First-principles data

r2SCAN meta-GGA gives Hf (Fm-3m) a V/N of 22.4 Å3/atom. Experimentally, Hf (P63/mmc) has a volume of 22.35 Å³/atom (diffraction).

r2SCAN+rVV10 predicts that BaSr2Si3N6 (P21/c) has a V/N of 14.1 Å3/atom.

r2SCAN meta-GGA gives TlTa₂Ti (P4/nmm, no. 129) a V/N of 19.8 Å3/atom.

r2SCAN meta-GGA gives ZnCu₄MgSc₄ (P4/m, no. 83) a V/N of 17.1 Å3/atom.

r2SCAN meta-GGA gives Zr₄InAl₃C₅Bi₂ (P6̄m2, no. 187) a V/N of 16.5 Å3/atom.

HSE06 hybrid DFT gives Hf₂CuN₃ (R3̄m, no. 166) a V/N of 12.9 Å3/atom.

r2SCAN meta-GGA predicts that SrB2Se4 (P21/c) has a V/N of 22.4 Å3/atom.

r2SCAN meta-GGA gives Be₄ReW (P6₃mc, no. 186) a V/N of 10.0 Å3/atom.

r2SCAN+rVV10 predicts that Zn₆SbBrO₁₂ (R3̄, no. 148) has a V/N of 11.0 Å3/atom.

r2SCAN meta-GGA predicts that Pt₃Co₄Mn (R3̄m, no. 166) has a V/N of 13.2 Å3/atom.

r2SCAN+rVV10 predicts that Bi₅Y₈Pb₃Te₂₄ (Cm, no. 8) has a V/N of 34.6 Å3/atom.

HSE06 hybrid DFT gives Ga₂Mg₃BaGe₂O₁₀Cl₂ (P2₁/m, no. 11) a V/N of 13.8 Å3/atom.

HSE06 hybrid DFT predicts that ThB₄O₈ (C2/c, no. 15) has a V/N of 8.6 Å3/atom.

r2SCAN meta-GGA predicts that Ti₃Sr₂KON₅ (P4/nmm, no. 129) has a V/N of 14.6 Å3/atom.

r2SCAN+U gives Be₃Cu₂O₅ (I4̄m2, no. 119) a V/N of 8.3 Å3/atom.

r2SCAN meta-GGA gives ThBaAs₂ (R3̄m, no. 166) a V/N of 32.0 Å3/atom.

r2SCANh gives IrSn₆Ga₂₃O₄₈ (P1, no. 1) a V/N of 11.5 Å3/atom.

HSE06 hybrid DFT predicts that AgSr₄AsSeS₂ (P6₃/mmc, no. 194) has a V/N of 27.6 Å3/atom.

r2SCAN meta-GGA predicts that LuPuO4 (C2/m) has a V/N of 12.2 Å3/atom.

r2SCANh gives Ga₁₅In₁₆Ge₂P₃₁ (R3m, no. 160) a V/N of 23.0 Å3/atom.

r2SCAN meta-GGA gives Al₂In₂Hf₈N₅ (R3̄m, no. 166) a V/N of 15.4 Å3/atom.

r2SCAN meta-GGA gives Fe₂NiO₄ (I4̄2d, no. 122) a V/N of 10.2 Å3/atom.

r2SCAN meta-GGA predicts that AlGaZr (Cmmm, no. 65) has a V/N of 17.7 Å3/atom.

r2SCAN meta-GGA gives ordered Ta₁.₅Nb₁.₅Sn (P4mm, no. 99) a V/N of 19.1 Å3/atom.

r2SCAN meta-GGA predicts that AlMn₂ (I4/mmm, no. 139) has a V/N of 13.5 Å3/atom.

r2SCAN+rVV10 predicts that AcSi2 (P42/mmc) has a V/N of 23.7 Å3/atom.

r2SCAN meta-GGA predicts that Al₂Ga₂NbZr (C2/m, no. 12) has a V/N of 16.8 Å3/atom.

r2SCAN+rVV10 predicts that Cs2AgNdCl6 (Fm-3m) has a V/N of 31.5 Å3/atom.

r2SCAN meta-GGA predicts that HfPbO₄ (Cmmm, no. 65) has a V/N of 13.3 Å3/atom.

r2SCAN meta-GGA predicts that Bi₂Hf₅H₄ (I4/mmm, no. 139) has a V/N of 17.3 Å3/atom.

PBE0 gives YKCs₂H₆ (Fm3̄m, no. 225) a V/N of 22.4 Å3/atom.

r2SCAN meta-GGA predicts that Ti₂₀CsN₂₄ (P3̄m1, no. 164) has a V/N of 12.1 Å3/atom.